Computed values

MoO2 in P6_3/mmc
functional: r2SCAN+D4
volume: 11 Å³/atom
experiment: MoO2 (P21/c): volume = 10.96 Å³/atom (diffraction)

Na10CaPdSc4In2O16 in P-1
functional: r2SCAN+rVV10
D_calc: 4.11 g/cm³
E_hull (compound itself excluded from the hull): 27 meV atom⁻¹
crystal binding energy relative to isolated atoms: 4.94 eV/atom

NdMoN3 in Pna2_1
functional: DFT-r2SCAN
bulk modulus B_0: 156 GPa

BeGa2GeN4 in Pmn21
functional: Boltzmann equation in r2SCAN
fraction of the phonon thermal conductivity carried by interband tunneling at 300 K (r2SCAN BTE): 0.24 %
ratio of κ_L in the most conductive direction to that in the least conductive at 300 K (Boltzmann transport, r²SCAN): 1.08
smallest eigenvalue of the κ_L tensor at 300 K (r2SCAN-BTE): 62.58 W/m·K
mean fractional phonon linewidth at T = 300 K from r²SCAN Boltzmann transport calculations: 0.30 %
Tr(κ_L)/3 (r2SCAN, T = 300 K): 65.9 W/m·K

NaAgIn2Se4 in R-3m, temperature: 600, bands: hse06, carriers: holes, doping: 19
functional: r2SCAN's bands fitted to HSE06's (with spin-orbit coupling)
bandgap of the input band structure (HSE06 with SOC): 0.67 eV

Ni2TiO4 in Fd-3m, temperature: 300
functional: r2SCAN+U+rVV10
Γ_4ph/Γ_total of heat-carrying phonons at 300 K (r2SCAN+U, BTE): 3.7 %
phonon mean free path at 50% cumulative lattice thermal conductivity at 300 K (BTE, r2SCAN+U): 139.6 nm

AgBTe2 in I-42d
functional: HSE06+D3
volume: 23 Å³/atom

Ba2Hf7O16 in R-3
functional: DFT-r2SCAN
maximum over directions of the r2SCAN lattice thermal conductivity (LTC) at 300 K: 6.15 W/m·K

CaMnSn in P4/nmm
functional: DFT-r2SCAN
bulk modulus B_0: 48 GPa

LiInSeS in R3m
functional: r2SCAN+rVV10
volume: 20 Å³/atom

Mg2MnAu3Sb3 in Imm2, double counting: fixed, bands: r2scan, kelvin: 600
functional: r2SCAN+DMFT at 600 K with no U on the anions and a fixed double counting
remark: sensitive to the assumed scattering
paramagnetic PF (DMFT, 600 K): 12.6 μW/(cm K²)

B3O2F5 in P2_1/c, (108) facet
functional: DFT-r2SCAN
specific surface energy: 0.1 J m⁻²

Mg5Rh6Tl in Immm
functional: DFT-r2SCAN
room-temperature resistivity: 7 uOhm cm

NaMg2Bi2 in P-3m1
functional: r2SCAN+rVV10
volume: 30 Å³/atom

LiMnF3 in P3c1
functional: r2SCAN+U
remark: the magnetic order is undecided
net magnetization: 0.3 μ_B/atom

LiCuS in F-43m
functional: r2SCAN+D4
formation energy per atom: -0.8 eV/atom